DFT results

compound & symmetry & system & functional & remark & result & lab value \\
\hline
NbSi7C8 & P3m1 & -1.5% biaxial strain in the (0001) plane & DFT (PBEsol) & - & unit-cell edge length a 3.057 Å; cell length c 20.78 Å; crystal density 3.808 g cm⁻³; mean nearest-neighbour distance 1.882 Å; d$_{min}$(Si–first shell) 1.867 Å; d$_{max}$ from Si to its first coordination shell 1.905 Å & - \\
Re1 S4 W1 & #187 & at p = 4 GPa & rev-vdW-DF2 & - & unit-cell edge length a 3.122 Å; cell length c 11.80 Å; crystal density 8.305 g cm⁻³; mean nearest-neighbour distance 2.402 Å; d$_{min}$(W–first shell) 2.404 Å; d$_{max}$ from W to its first coordination shell 2.404 Å & - \\
Ag2 La1 & #74 & under biaxial strain of +3% in the (010) plane & DFT (PBEsol) & - & unit-cell edge length a 4.936 Å; b lattice parameter 6.866 Å; cell length c 8.375 Å; crystal density 8.300 g cm⁻³; mean nearest-neighbour distance 2.956 Å; d$_{min}$(La–first shell) 3.213 Å & - \\
Ge2 Nb1 Ti1 & #38 & under biaxial strain of -0.75% in the (100) plane & DFT (PBEsol) & - & unit-cell edge length a 8.451 Å; b lattice parameter 3.037 Å; cell length c 4.995 Å; crystal density 7.410 g cm⁻³; mean nearest-neighbour distance 2.706 Å; d$_{min}$(Ti–first shell) 2.695 Å & - \\
Bi2 Ga1 Tl1 & #123 & - & DFT (PBEsol) & - & unit-cell edge length a 4.712 Å; cell length c 4.981 Å; crystal density 10.39 g cm⁻³; mean nearest-neighbour distance 3.332 Å; d$_{min}$(Tl–first shell) 3.332 Å; d$_{max}$ from Tl to its first coordination shell 3.428 Å & - \\
ScMnCo & Amm2 & -1% biaxial strain in the (100) plane & DFT (PBE) & doubtful & unit-cell edge length a 8.306 Å; b lattice parameter 4.826 Å; cell length c 8.178 Å; crystal density 6.437 g cm⁻³; mean nearest-neighbour distance 2.505 Å; d$_{min}$(Mn–first shell) 2.338 Å & - \\
Au3 In1 & #59 & uniaxially strained by +2.4% along [100] & DFT (PBEsol) & - & unit-cell edge length a 4.819 Å; b lattice parameter 5.809 Å; cell length c 5.128 Å; crystal density 16.32 g cm⁻³; mean nearest-neighbour distance 2.897 Å; d$_{min}$(In–first shell) 2.905 Å & Au3 In1 (Pmmn): a = 4.746, b = 5.864, c = 5.168 Å (diffraction, on the paper's own axes) \\
Zr2TiO6 & P-3m1 & - & DFT (PBE) & - & unit-cell edge length a 3.570 Å; cell length c 8.592 Å; crystal density 5.715 g cm⁻³; mean nearest-neighbour distance 2.127 Å & - \\